Simulation summary

HSE06+D3 gives ScSiS3 (P-31m) a volumetric mass density of 2.573 g cm⁻³, an average nearest-neighbor distance of 2.231 Å, a unit-cell parameter a of 6.181 Å, a c of 6.600 Å and a mean first-shell distance ⟨R⟩ for the S site of 2.134 Å.

HSE06+BSE gives monoclinic C4H9NO4Se (Pc) an EB of the lowest-lying direct exciton of 2.705 eV.

r2SCAN meta-GGA gives tetragonal Mg2 O1 S1 (I-42d) a volumetric mass density of 2.463 g cm⁻³, an average nearest-neighbor distance of 2.110 Å, a unit-cell parameter a of 5.193 Å, a c of 9.666 Å and an avg. NN distance at the Mg site (2 neighbors) of 2.002 Å.

r2SCAN meta-GGA predicts that rhombohedral ordered Cd0.8Hg0.2S (R-3m) (using the Pb4HgS5 cell parameters) (remark: doubtful: the gap is so narrow that the bands may be crossed or inverted) has a calculated electronic band gap of 0.05 eV.

PET-OMat-S (machine-learned potential) predicts that tetragonal Ba1 Li2 O4 Si1 (I-42m) (+2% biaxial strain parallel to (100)) has a strain energy of 3.152 meV/atom and a mean in-plane normal stress in the tension-positive convention of 1.907 GPa.

DFT (PBEsol) gives tetragonal Mn4 Sc1 Ti1 (P4/mmm) an E_form of -0.07 eV/atom.

rVV10 predicts that C18H10Cl2P2 (P21/c) has an E_form of -0.05 eV/atom.

DFT (PBEsol) predicts that hexagonal As1 C2 Hf4 Se1 (P-6m2) (-1.5% biaxial strain parallel to (0001)) has an average volume per atom of 15.2 A^3/atom.

DFT (PBEsol) predicts that cubic Co2 U1 (Fd-3m) (remark: doubtful: the average over energy may be far from the value at the Fermi level itself, and can even change the other way) has a density of states N(E) averaged over approximately EF ± 0.2 eV of 1.488 states/eV per atom.

DFT (PBEsol) predicts that monoclinic Al1 Pd2 Sn1 (P2_1/c) (-2.4% [001] uniaxial strain) (remark: doubtful) has a strain energy of 3.058 meV/atom.

r2SCAN+D3(BJ) gives trigonal Hf1 S8 Sn2 V1 (P3m1) an average volume per atom of 21.5 A^3/atom.

PET-OMAD-S (machine-learned potential) gives Cs2TlBr3 (Immm) an average volume per atom of 42.4 A^3/atom.

WC gives monoclinic Hf1 Mo2 O8 Ti1 (P2/m) a net spin moment of 0.33 μB per atom.

DFT-LDA gives In3B2As5 (Imm2) a calculated electronic band gap of 0.00 eV.

DFT-LDA predicts that monoclinic Br6 Hg1 Mn1 (C2/m) (remark: doubtful: it includes the strain energy of another functional's geometry) has an E_form of -0.70 eV/atom.

r2SCAN meta-GGA predicts that Zr3As4 (I-43d) (-1.6% uniaxial strain along [001]) has an average volume per atom of 19.3 A^3/atom.

r2SCAN meta-GGA predicts that monoclinic Fe1 Mn2 Ni6 (C2/m) has an avg. NN distance at the Fe site (12 neighbors) of 2.557 Å.

HSE06 hybrid DFT predicts that orthorhombic Mo1 Nb3 Ta2 W6 (Immm) (under 1.5 GPa) has a density of states N(E) averaged over approximately EF ± 0.4 eV of 0.503 states/eV per atom.

HSEsol gives HfRuGe (P-62m) a density of states N(E) averaged over approximately EF ± 0.2 eV of 0.286 states/eV per atom.

rev-vdW-DF2 predicts that SnCl3Br (Pmn21) (at 0.5 GPa) has a CBM effective mass of 0.69 mₑ.

HSE06+BSE gives hexagonal O1 Sr1 (P6_3/mmc) a median optical transition energy of 7.856 eV.

DFT (PBEsol) gives Mn5Rh (Cmmm) a bulk modulus of 180 GPa.

HSE06 hybrid DFT gives rhombohedral Ba2 O8 Sr1 Ta2 (R-3m) an average volume per atom of 17.2 A^3/atom.

In experiments on unstrained C12H4I4O2S4 (P-1), the volume is 17.76 Å³/atom (300 K, diffraction). rVV10 gives triclinic C12H4I4O2S4 (P-1) (+0.5% biaxial strain parallel to (100)) an average volume per atom of 16.8 A^3/atom.